Simulation summary

crystal & symmetry & system & functional & remark & result & experimental value \\
\hline
ytterbium(II) telluride (YbTe) & - & film with its surfaces parallel to the (001) planes, ca. 12 Å thick & DFT (PBEsol) & - & work function 3.20 eV & - \\
GaAl3N4 & P3m1 & (11-20) surface, 6.3 Å film & PBE+D4 & - & calculated band gap 2.58 eV & Al0.75Ga0.25N (alloy, wurtzite, P63mc): band gap 5.25 eV (film, 300 K, deep-UV photoluminescence) \\
intermetallic MgAl & P2/m, No. 10 & Li on the Mg site (13-fold site), 16.7% Li doping & DFT-LDA & - & density of states within about 0.4 eV of the Fermi level 0.404 states/eV per atom & - \\
ordered WS1.5Se0.5 & Pmn21, No. 31 & Bi on the Se site, 1 out of 4 & PBE+D3(BJ) & doubtful: the moment doesn't fit the electron count, so bands are partly filled on this k-mesh & net spin moment of the cell 0.733 μB; largest spin moment on one atom 0.114 μB & - \\
fcc ytterbium & Fm-3m, No. 225 & (001) surface plane, 21.5 Å thin film & LAK & - & work function 2.65 eV & Yb (Fm-3m): work function 2.6 eV \\
cadmium aluminum gallium sulfide Cd2AlGa3S8 & C2, No. 5 & - & DFT (r2SCAN) & - & energy of mixing from CdGa2S4 and CdAl2S4 in the I-4 structure 0.586 meV/atom & - \\
Co2NiAl3 & P-3m1 & - & DFT (PBE) & - & density 6.024 g/cm³; mean distance to the nearest neighbour 2.476 Å; lattice constant a 4.060 Å; lattice constant c 4.972 Å; mean distance from Ni to its 8 nearest neighbours 2.491 Å; mean distance from Co to its 8 nearest neighbours 2.484 Å & - \\
ordered PbS0.4Se0.6 & I4/mmm, No. 139 & - & DFT (PBEsol) & - & elastic constant C33 142.2 GPa; elastic constant C44 18.12 GPa; Poisson's ratio (Hill average) 0.266; longitudinal speed of sound in a polycrystal 3.467 km/s; transverse speed of sound in a polycrystal 1.959 km/s; elastic Debye temperature 215.2 K & - \\
Al6AsP4Sb & Cm, No. 8 & - & DFT (PBEsol) & - & density 3.017 g/cm³; mean distance to the nearest neighbour 2.397 Å; lattice constant a 6.876 Å; lattice constant b 11.91 Å; lattice constant c 6.876 Å; β of the conventional cell 109.4 ° & - \\
Ta2As3P & Cm & (010) surface, 5.0 Å film & DFT (r2SCAN) & - & calculated band gap 0.00 eV & - \\
3R-gallium monoselenide & - & neutral Se monovacancy (site 1 of 2), Se-rich chemical potentials, 28 atoms per supercell, biaxial ε∥ = -1.5% in (0001) & PBE+D3(BJ) & - & formation energy 2.48 eV & - \\
rock-salt aluminium arsenide & Fm-3m, No. 225 & - & optB88-vdW & doubtful: it includes the strain energy of another functional's geometry & formation energy -0.27 eV/atom & AlAs (F-43m): formation enthalpy -27.8 kcal/mol (298 K) \\
ISi2Y3 & P-3m1, No. 164 & - & DFT (PBEsol) & - & density of states within about 0.2 eV of the Fermi level 0.327 states/eV per atom; shear modulus (Hill average) 26.64 GPa; Young's modulus (Hill average) 67.93 GPa; elastic constant C11 84.66 GPa; elastic constant C12 39.81 GPa; elastic constant C13 32.03 GPa & - \\
rhombohedral elemental antimony & R-3m, No. 166 & neutral C interstitial, 32-atom cell, μi = μi(pure element) & DFT (PBE) & doubtful: it includes the strain energy of another functional's geometry & formation energy 4.04 eV & - \\
intermetallic IrCoAl2 & Fm-3m, No. 225 & (110) surface plane, 8.3 Å thin film & DFT (r2SCAN) & - & work function 5.02 eV & - \\
α-BiLi & - & (110) surface plane, 9.4 Å thin film & PET-MAD-S 1.6 (machine-learned potential) & - & surface energy 0.37 J/m2 & - \\